We ran revTPSS on a neutral germanium vacancy defect in Cu2Sb-type AlMnGe in P4/nmm, tetragonal (24 atoms per supercell) and found that its density of states within about 0.4 eV of the Fermi energy is 0.401 states/eV per atom, its spin polarization near E$_F$ is -15.47 %, its total spin magnetic moment of the cell is 16.19 Bohr magnetons and its largest atomic spin magnetic moment is 2.059 Bohr magnetons.

When the InP(110) surface (12.6 Å thick film) is calculated with PBE0@PBE, the CBM depth below vacuum is 3.7 eV. Measurements on the (110) surface of InP (F-43m) find an electron affinity of 4.4 eV ((110) face, derived from the photoelectric threshold).

When PdRuSi$_4$ in R$\bar{3}$m, rhombohedral is calculated with PET-OMat-S (machine-learned potential), the formation energy from the elements is -0.3 eV/atom.

When a silicon dopant on an antimony site in GeSb$_2$Te$_4$ in R$\bar{3}$m, rhombohedral (sublattice concentration 1/8) is calculated with PBEsol, the substitution energy E$_{sub}$ is 0.3 eV.

When the rock salt HfN(001) surface in Fm$\bar{3}$m, cubic (4.5 Å thick film) is calculated with PBE, the mean distance to the closest neighbouring atom is 2.249 Å, the slab thickness between the outermost nuclei is 2.384 Å and the min. internuclear distance is 2.249 Å.

When the CuO(101) surface in P4$_2$/mmc, tetragonal (10.3 Å thick film) is calculated with r2SCAN (remark: doubtful: it includes the strain energy of another functional's geometry), the surface energy per unit area is 0.8 J m-2.

When ordered Sn$_{0.5}$Ge$_{0.5}$ in Fmmm, orthorhombic is calculated with r2SCAN, the density of states within about 0.2 eV of the Fermi energy is 0.344 states/eV per atom and the average Fermi velocity is 9.555 10⁵ m/s.

When neutral nickel on the aluminum site (next to 6 Al, 2 Rh and 6 Ru) in Al$_4$NiRhRu$_2$ in Pmm2, orthorhombic (32-atom cell, μ$_i$ = μ$_i$(pure element)) is calculated with MACE-MPA-0 (machine-learned potential), the formation energy E$_f$ is 2.2 eV.

We ran revTPSS on the Cd$_2$PI(11$\bar{2}$0) surface in P3m1, trigonal (4.3 Å thick film) and found that its VBM depth below vacuum is 5.7 eV.

When a slab model of the (0001) surface of TaGe$_2$ (≈9 Å thick, Ge → As substitution at the outermost Ge sites) is calculated with PBEsol, the density of states within about 0.2 eV of the Fermi energy is 0.421 states/eV per atom.

We ran PBEsol on the CoFeAs$_2$(010) surface in Pmn2$_1$, orthorhombic (5.2 Å thick film) (remark: doubtful) and found that its surface energy per unit area is 1.9 J m-2.

When rock-salt ZrN in Fm-3m is calculated with PBE, the cell length a is 4.584 Å, the calculated density is 7.259 g/cm3, the mean distance to the closest neighbouring atom is 2.292 Å and the mean nearest-neighbour (NN) distance of zirconium for a coordination number of 6 is 2.292 Å. When ZrN (Fm-3m) is measured, a = 4.585 Å (NaCl type, single crystal, neutron diffraction) and the density is 7.4 g/cm³.